Q: What does PBE0 give for L12 LuPt3 [Pm-3m]?
A: The volume is 16.6 A^3/atom.
In the lab, it shows a volume of 16.33 Å³/atom (diffraction).

Task: estimate the r2SCAN+U, at 300 K with vibrations result for spinel zinc chromite.
Answer: volume 10.4 A^3/atom
Experimentally, it has a volume of 10.32 Å³/atom (298 K, diffraction).

Task: estimate the rev-vdW-DF2 result for α-lithium oxide.
Answer: volume 8.1 A^3/atom
As measured, it has a volume of 8.19 Å³/atom (diffraction).

Q: What does vdW-DF3-opt2 give for hexagonal Ti<sub>2</sub>Ga [P6<sub>3</sub>/mmc]?
A: The volume is 15.8 A^3/atom.
In experiments on Ti2Ga (P63/mmc), the volume is 16.15 Å³/atom (diffraction).

Task: estimate the r2SCAN+D4 result for C15 NbCr<sub>2</sub> [Fd-3m].
Answer: volume 13.7 A^3/atom
In experiments on it, the volume is 14.13 Å³/atom (diffraction).

Q: What does MS2 give for paraelectric antimony sulfoiodide?
A: The volume is 31.4 A^3/atom.
Experiment gives it a volume of 29.73 Å³/atom (diffraction).

Task: estimate the MACE-MPA-0 (a learned potential that was trained on PBE), at its own relaxed structure and not DFT's result for β-lithium aluminide.
Answer: volume 15.9 A^3/atom

Q: What does vdW-DF-cx give for ZnTe [F-43m]?
A: The volume is 28.3 A^3/atom.
Experiment gives ZnTe (F-43m) a volume of 28.08 Å³/atom (diffraction).

Task: estimate the DFT (PBEsol) result for tetragonal YAg<sub>2</sub> [I4/mmm].
Answer: volume 20.5 A^3/atom

Q: What does HSE06+D3 give for D022 titanium trialuminide [I4/mmm]?
A: The volume is 14.9 A^3/atom.

Task: estimate the HSE06+D3 result for orthorhombic Ba<sub>2</sub>BiInSe<sub>5</sub> [Cmc2<sub>1</sub>].
Answer: volume 29.0 A^3/atom
Experiment gives Ba2BiInSe5 (Cmc21) a volume of 30.29 Å³/atom (293 K, diffraction).

Q: What does SCAN give for mullite-type BiMn<sub>2</sub>O<sub>5</sub>?
A: The volume is 11.5 A^3/atom.
In experiments on it, the volume is 11.59 Å³/atom (diffraction).

Q: What does AM05 give for hexagonal Zn<sub>2</sub>Mo<sub>3</sub>O<sub>8</sub> [P6<sub>3</sub>mc]?
A: The volume is 10.9 A^3/atom.
When it is measured, the volume is 11.03 Å³/atom (293 K, diffraction).

Task: estimate the DFT (PBEsol) result for crednerite (CuMnO<sub>2</sub>).
Answer: volume 11.1 A^3/atom
When it is measured, the volume is 11.38 Å³/atom (diffraction).

Task: estimate the LAK result for D88 pentatitanium trisilicide.
Answer: volume 15.6 A^3/atom
In the lab, it shows a volume of 15.57 Å³/atom (diffraction).

Task: estimate the PBE+D3 result for orthorhombic strontium hydroxide [Pnma].
Answer: volume 11.6 A^3/atom

Task: estimate the DFT (PBE) result for B11 TiAu.
Answer: volume 17.1 A^3/atom
Experiment gives TiAu (Pm-3m) a volume of 17.23 Å³/atom (diffraction).

Task: estimate the vdW-DF2 result for K2EuSiSe5 [P21/c].
Answer: volume 30.9 A^3/atom
Experiment gives K2EuSiSe5 (P21/c) a volume of 28.44 Å³/atom (171 K, diffraction).

Task: estimate the B3LYP result for alpha-NiS [P63/mmc].
Answer: volume 15.2 A^3/atom
Experimentally, NiS (P63/mmc) has a volume of 13.60 Å³/atom (diffraction).

Q: What does RPBE give for hexagonal Bi<sub>2</sub>Ge<sub>3</sub>O<sub>9</sub> [P6<sub>3</sub>/m]?
A: The volume is 17.1 A^3/atom.
In experiments on it, the volume is 14.86 Å³/atom (diffraction).

Task: estimate the r2SCANh result for HfAu3 [Pmmn].
Answer: volume 17.9 A^3/atom

Task: estimate the SCAN result for hexagonal Sc<sub>5</sub>Ge<sub>3</sub> [P6<sub>3</sub>/mcm].
Answer: volume 19.9 A^3/atom

Task: estimate the HSEsol result for type-IX clathrate Ba<sub>6</sub>Ge<sub>25</sub>.
Answer: volume 24.4 A^3/atom

Task: estimate the vdW-DF-cx result for tetragonal Tl<sub>4</sub>CdI<sub>6</sub> [P4/mnc].
Answer: volume 35.6 A^3/atom
Experimentally, it has a volume of 37.20 Å³/atom (293 K, diffraction).